DFT results

At the r2SCAN meta-GGA level, W₃Ta₂CN₄ (space group P6̄m2) shows a formation energy of -0.50 eV/atom.
At the HSE06@PBE level, AlGa₅As₆ (space group Pm) (with the lattice vectors of Ga₅AlP₆) shows a calculated band gap of 1.82 eV.
According to DFT (PBEsol), InAlO3 (space group R3c) has an elastic constant C13 of 92.36 GPa, an elastic constant C33 of 250.9 GPa, an elastic constant C44 of 93.61 GPa, a Poisson's ratio (Hill average) of 0.263, a longitudinal speed of sound in a polycrystal of 7.164 km/s and a transverse speed of sound in a polycrystal of 4.061 km/s.
According to MACE-MPA-0 (machine-learned potential), CuGdLaO₄ (space group I4mm) ((001)-plane biaxial strain: +0.75%) has a volume of 13.9 Å³/atom.
At the DFT (PBE) level, NbVO₄ (space group Cmmm) ((100)-plane biaxial strain: +1%) shows a density of states within about 0.2 eV of the Fermi level of 0.584 states/eV per atom, a spin polarisation near the Fermi level of 87.45 %, a largest spin moment on one atom of 1.645 μB, an energy relative to the unstrained cell of 2.878 meV/atom and a mean in-plane stress, positive in tension of 4.303 GPa.
According to HSE06@PBE, ZnNaHBr₂ (space group Pmmm) (under 15 GPa pressure) has a calculated band gap of 2.38 eV.
At the DFT (PBE) level, MoNbS₄ (space group Pm) shows a density of states within about 0.2 eV of the Fermi level of 0.468 states/eV per atom.
Measurements on AlYO3 (perovskite, Pnma) find a formation enthalpy of -1813.4 kJ/mol (298 K). According to DFT (PBEsol), AlYO₃ (space group R3m) has a formation energy of -3.03 eV/atom.
According to HSE03, BiLi₃S₃ (space group R3c) (under 20 GPa pressure) has a calculated band gap of 2.23 eV.
According to GFN1-xTB (tight binding), MoW₃S₈ (space group Pmm2) ((010)-plane biaxial strain: -0.5%) (remark: doubtful) has a mean electron effective mass of 0.93 m_e.
According to r2SCAN meta-GGA, LiPbAlAs2 (space group Pmmm) has a density of states within about 0.2 eV of the Fermi level of 0.456 states/eV per atom.
At the r2SCAN meta-GGA level, SnGeTe₂ (space group P4/mmm) shows a volume of 29.6 Å³/atom.
Experimentally, unstrained Re3B (Cmcm) has a volume of 12.21 Å³/atom (diffraction). According to DFT (PBE), Re₃B (space group Cmcm) ([100] axis strained uniaxially by -0.8%) has a volume of 12.5 Å³/atom.
According to MACE-MPA-0 (machine-learned potential), hexagonal La2O2S (space group P-3m1) (-1.2% uniaxial strain along [0001]) has an energy relative to the unstrained cell of 1.104 meV/atom and a uniaxial stress, positive in tension of -1.468 GPa.
At the SCAN level, NiAs-type PbPt (with the lattice vectors of PtSn) shows a calculated band gap of 0.00 eV.
At the DFT (PBE) level, Ru₃Mo₂ (space group R3̄m) shows a lattice constant a of 2.746 Å, a lattice constant c of 33.66 Å, a density of 11.22 g/cm³, a mean distance to the nearest neighbour of 2.738 Å, a shortest distance from Ru to its first shell of neighbours of 2.729 Å and a longest distance from Ru to its first shell of neighbours of 2.761 Å.